Comparing methods with experiment: lattice constant a

### α-quartz-type GaAsO4
| source | value | notes |
|---|---|---|
| lab | 4.986 Å | α-quartz structure, 173 K, diffraction |
| DFT (PBE) | 5.115 Å | calculated |

### Eu3Sb5O12 (I-43m)
| source | value | notes |
|---|---|---|
| lab | 11.036 Å | diffraction |
| DFT (PBEsol) | 10.84 Å | calculated |

### La3V2N6 (I4/mmm)
| source | value | notes |
|---|---|---|
| lab | 3.905 Å | diffraction |
| DFT (r2SCAN) | 3.901 Å | calculated |

### Cd3SiO5 (P4/nmm)
| source | value | notes |
|---|---|---|
| lab | 6.835 Å | X-ray diffraction |
| DFT (PBEsol) | 6.817 Å | calculated |
| DFT (PBE) | 6.924 Å | calculated |

### EuTiO3 (Pm-3m)
| source | value | notes |
|---|---|---|
| lab | 3.897 Å | perovskite type |
| lab | 3.905 Å | cubic perovskite |
| lab | 3.89 Å | cubic perovskite |
| lab | 3.904 Å | cubic perovskite |
| DFT (r2SCAN) | 3.899 Å | calculated |
| BEEF-vdW | 3.943 Å | calculated |
| DFT (PBE) | 3.928 Å | calculated |
| revPBE | 3.953 Å | calculated |
| hybrid DFT (HSE06) | 3.895 Å | calculated |

### Y4NiCd (F-43m)
| source | value | notes |
|---|---|---|
| lab | 13.56 Å | Guinier powder X-ray diffraction |
| DFT (PBE) | 13.54 Å | calculated |

### KO4Cl (F-43m)
| source | value | notes |
|---|---|---|
| lab | 7.47 Å | cubic, high-temperature phase above 299.5 C |
| DFT (PBE) | 7.631 Å | calculated |

### ErBi2O4I (P4/mmm)
| source | value | notes |
|---|---|---|
| lab | 3.89 Å | diffraction |
| DFT (PBEsol) | 3.877 Å | calculated |

### anti-Ruddlesden-Popper Ba4Sb2O (I4/mmm)
| source | value | notes |
|---|---|---|
| lab | 5.116 Å | diffraction |
| DFT (r2SCAN) | 5.275 Å | calculated |
| DFT (PBEsol) | 5.251 Å | calculated |
| DFT (PBE) | 5.285 Å | calculated |

### LaTeCl (P4/nmm)
| source | value | notes |
|---|---|---|
| lab | 4.517 Å | X-ray diffraction |
| DFT (r2SCAN) | 4.558 Å | calculated |
| DFT (PBEsol) | 4.477 Å | calculated |

### theta-CuGa2 (P4/mmm)
| source | value | notes |
|---|---|---|
| lab | 2.83 Å | θ, tetragonal |
| DFT (PBEsol) | 2.814 Å | calculated |
| DFT (r2SCAN) | 2.816 Å | calculated |
| DFT (PBE) | 2.857 Å | calculated |
| DFT-LDA | 2.779 Å | calculated |

### Heusler Co2TiSn (Fm-3m)
| source | value | notes |
|---|---|---|
| lab | 6.077 Å | Heusler |
| DFT (PBE) | 6.089 Å | calculated |
| DFT (r2SCAN) | 6.057 Å | calculated |
| DFT (PBEsol) | 6.005 Å | calculated |
| hybrid DFT (HSE06) | 6.091 Å | calculated |
| r²SCAN+D3 | 6.023 Å | calculated |

### scheelite-type PbWO4 (I41/a)
| source | value | notes |
|---|---|---|
| lab | 5.46 Å | 1 K, diffraction |
| lab | 5.45 Å | H0_4 |
| DFT (PBE) | 5.539 Å | calculated |
| DFT (PBEsol) | 5.464 Å | calculated |
| PBE0 | 5.498 Å | calculated |
| DFT (r2SCAN) | 5.486 Å | calculated |
| DFT-LDA | 5.399 Å | calculated |

### Na2SnF6 (P42/mnm)
| source | value | notes |
|---|---|---|
| lab | 5.053 Å | trirutile |
| DFT (r2SCAN) | 5.023 Å | calculated |

### spinel Lu2MnS4
| source | value | notes |
|---|---|---|
| lab | 10.921 Å | spinel |
| DFT (PBEsol) | 10.75 Å | calculated |

### HfSn2 (P6422)
| source | value | notes |
|---|---|---|
| lab | 5.482 Å | powder |
| lab | 5.47 Å | powder X-ray diffraction |
| lab | 5.487 Å | - |
| DFT (PBEsol) | 5.451 Å | calculated |